Experiment gives RbCuZrS3 (Cmcm) a band gap of 1.44 eV (diffuse reflectance). When orthorhombic RbCuZrS$_{3}$ in Cmcm, #63 (geometry: r2SCAN) is calculated with G0W0@HSE06, the calculated least direct gap is 1.91 eV.
When SrUO4 in R-3m is calculated with GW (G0W0@r2SCAN), the calculated least direct gap is 3.52 eV, the quasiparticle weight at valence top is 0.72, the quasiparticle weight at conduction bottom is 0.68, the calculated band gap with spin-orbit coupling is 3.07 eV and the calculated least direct gap with spin-orbit coupling is 3.30 eV.
Experiment gives Ag2HgSnS4 (Pmn21) a band gap of 1.32 eV (wurtzite-stannite). When wurtzite-stannite Ag$_{2}$HgSnS$_{4}$ is calculated with GW (G0W0@r2SCAN), the calculated least direct gap is 1.12 eV, the calculated band gap with spin-orbit coupling is 1.11 eV and the calculated least direct gap with spin-orbit coupling is 1.11 eV.
We ran GW (G0W0@r2SCAN) on triclinic LaBN$_{2}$ in P$\bar{1}$, #2 and found that its calculated least direct gap is 3.54 eV, its calculated band gap with spin-orbit coupling is 3.38 eV and its calculated least direct gap with spin-orbit coupling is 3.54 eV.
We ran G0W0@r2SCAN on K2NiF4-type Sr$_{2}$TiO$_{4}$ (geometry: r2SCAN) and found that its calculated least direct gap is 4.08 eV.
We ran GW (G0W0@r2SCAN) on monoclinic Cu$_{2}$ZnSiTeSe$_{3}$ in Cm, #8 and found that its calculated least direct gap is 1.41 eV, its calculated band gap with spin-orbit coupling is 1.37 eV and its calculated least direct gap with spin-orbit coupling is 1.37 eV.
When monoclinic La$_{4}$CoBr$_{5}$ in C2/m, #12 is calculated with r2SCAN+rVV10, the calculated least direct gap is 0.13 eV.
When orthorhombic Ba$_{5}$TaN$_{4}$F$_{2}$ in Amm2, #38 is calculated with HSE, the calculated least direct gap is 1.17 eV and the calculated band gap with spin-orbit coupling is 0.94 eV.
When monoclinic FeAsP in P2$_{1}$/c, #14 is calculated with GW (G0W0@r2SCAN), the calculated least direct gap is 0.80 eV, the quasiparticle weight at valence top is 0.70, the quasiparticle weight at conduction bottom is 0.70, the calculated band gap with spin-orbit coupling is 0.62 eV and the calculated least direct gap with spin-orbit coupling is 0.80 eV.
We ran G0W0@HSE06 on cubic LiCu$_{3}$TiS$_{4}$ in P$\bar{4}$3m, #215 (geometry: r2SCAN) and found that its calculated least direct gap is 3.29 eV.
When Ca2CuZn2P3 in P63/mmc is calculated with GW (G0W0@r2SCAN), the calculated least direct gap is 1.39 eV, the calculated band gap with spin-orbit coupling is 1.10 eV and the calculated least direct gap with spin-orbit coupling is 1.37 eV.
In the lab, AgAsSe2 (rocksalt (B1), Fm-3m) shows a band gap of 0.9 eV. When rhombohedral AgAsSe$_{2}$ in R$\bar{3}$m, #166 (geometry: r2SCAN) is calculated with G0W0@r2SCAN, the calculated least direct gap is 1.10 eV.
When BaAg2SnSe4 (I222) is measured, the band gap is 1.42 eV (orthorhombic). We ran GW (G0W0@r2SCAN) on orthorhombic BaAg$_{2}$SnSe$_{4}$ in I222, #23 and found that its calculated least direct gap is 1.50 eV, its calculated band gap with spin-orbit coupling is 1.16 eV and its calculated least direct gap with spin-orbit coupling is 1.51 eV.
We ran G0W0@HSE06 on enargite-type Cu$_{3}$PS$_{4}$ (geometry: r2SCAN) and found that its calculated least direct gap is 2.63 eV.
When rhombohedral CaIrF$_{6}$ in R$\bar{3}$, #148 is calculated with GW (G0W0@r2SCAN), the calculated least direct gap is 3.03 eV, the distance between the two spins' conduction bottoms is 3.03 eV, the quasiparticle weight at valence top is 0.67 and the quasiparticle weight at conduction bottom is 0.65.
Measurements on Cu2ZnGeS4 (I-4) find a band gap of 2.11 eV (10 K, optical transmission). We ran G0W0@PBE on kesterite Cu2ZnGeS4 in I-4 (on the r2SCAN structure) and found that its calculated least direct gap is 1.78 eV.
We ran GW (G0W0@r2SCAN) on monoclinic Cu$_{2}$ZnSiTe$_{2}$Se$_{2}$ in C2, #5 and found that its calculated least direct gap is 1.41 eV, its calculated band gap with spin-orbit coupling is 1.31 eV and its calculated least direct gap with spin-orbit coupling is 1.31 eV.
When trigonal Sr$_{3}$Cu$_{2}$Zn$_{2}$As$_{4}$ in P$\bar{3}$m1, #164 is calculated with GW (G0W0@HSE06), the calculated least direct gap is 0.79 eV.
Measurements on La4O4Se3 (Amm2) find a band gap of 1.89 eV (diffuse reflectance). When orthorhombic La$_{4}$O$_{4}$Se$_{3}$ in Amm2, #38 is calculated with GW (G0W0@r2SCAN), the calculated least direct gap is 2.66 eV, the calculated band gap with spin-orbit coupling is 2.61 eV and the calculated least direct gap with spin-orbit coupling is 2.64 eV.
We ran GW (G0W0@HSE06) on monoclinic Cd$_{2}$Sn$_{2}$Sb$_{3}$As in C2, #5 and found that its calculated least direct gap is 0.16 eV.
When monoclinic AgNb$_{4}$P$_{2}$S$_{20}$ in C2/c, #15 is calculated with HSE, the calculated least direct gap is 0.33 eV.
We ran GW (G0W0@r2SCAN) on monoclinic Cu$_{2}$Al$_{2}$Te$_{3}$Se in C2, #5 and found that its calculated least direct gap is 2.21 eV, its calculated band gap with spin-orbit coupling is 2.11 eV and its calculated least direct gap with spin-orbit coupling is 2.11 eV.
Experimentally, LaScO3 (Pnma) has a band gap of 6.0 eV (onset of optical conductivity). When orthorhombic LaScO3 in Pnma (on the r2SCAN structure) is calculated with G0W0@PBE, the calculated least direct gap is 6.28 eV.
We ran G0W0@PBE on orthorhombic CsCu$_{2}$I$_{3}$ in Cmcm, #63 (r2SCAN+rVV10 optimized structure) and found that its calculated least direct gap is 3.64 eV.